Computed values

DFT-r2SCAN predicts that In3AlGa2Sb6 (space group P31m) has a ΔH_f of -0.21 eV per atom.
PET-OMAD-S (machine-learned potential) predicts that Ba2SrSi6 (space group R-3) has a ΔH_f of -0.41 eV per atom.
PET-OMat-S (machine-learned potential) gives TaVMn4Ga2 (space group I4/mmm) an elastic Debye temperature θ_D of 431.6 K.
rMS-RPBEl gives tetragonal CdAg2SiSe4 (space group I-42m, No. 121) a ΔH_f of -0.28 eV per atom.
HSE12s predicts that rhombohedral PdF3 (space group R-3c, No. 167) (remark: doubtful: it relaxed to a cell whose proportions differ from the given one's by over 8%) has a calculated E_gap of 0.00 eV.
DSH predicts that zinc-blende BeSe has a calculated E_gap of 4.07 eV. Experimentally, it has a band gap of 4.2 eV.
PET-OMat-S (machine-learned potential) gives cubic AlNiCrTi (space group F-43m, No. 216) (remark: without LO-TO splitting) a highest Γ-point phonon frequency of 316 cm^-1.
DFT-r2SCAN predicts that Sc3HfZr2Ni6 (space group C2/m) (-1% biaxial strain in the (001) plane) has an average volume per atom of 15.8 Å^3/atom.
DFT-PBEsol predicts that KNaCu2Se2 (space group P-3m1) (-3% biaxial strain in the (0001) plane) has an average volume per atom of 20.7 Å^3/atom.
PBEsol+D4 predicts that AuLiCuPSe4 (space group I-4) has a directionally averaged hole effective mass (harmonic mean) of 0.236 m0 and a maximum phonon frequency at Γ (simulation cell) of 400.5 cm^-1.
AM05 gives orthorhombic MnMg4Se2Te3 (space group Imm2, No. 44) (remark: not the ground state) a ΔH_f of -0.75 eV per atom.
DFT-HSE06 predicts that orthorhombic AuPtTi2 (space group Cmmm, No. 65) has a density of electronic states g(E) within roughly 0.2 eV on either side of the Fermi level of 0.797 states/eV per atom and an average electron speed at the Fermi level of 4.576 10⁵ m/s.
DFT-PBEsol gives tetragonal GaAgCd2Te4 (space group I-42m, No. 121) a CBM effective mass of 0.05 m0.
DFT-PBEsol gives trigonal CuNiSb2 (space group P-3m1, No. 164) a length of lattice vector a of 4.043 Å, a cell length c of 5.054 Å, a ρ of 8.488 g/cm³ and a mean NN distance of 2.566 Å. When it is measured, a = 4.051, c = 5.138 Å (diffraction).
DFT-r2SCAN predicts that rhombohedral W6Ta (space group R-3m, No. 166) has a density of electronic states g(E) within roughly 0.2 eV on either side of the Fermi level of 0.357 states/eV per atom.
DFT-PBEsol predicts that trigonal Zn3BeMg2Te6 (space group P3m1, No. 156) has an average volume per atom of 28.6 Å^3/atom.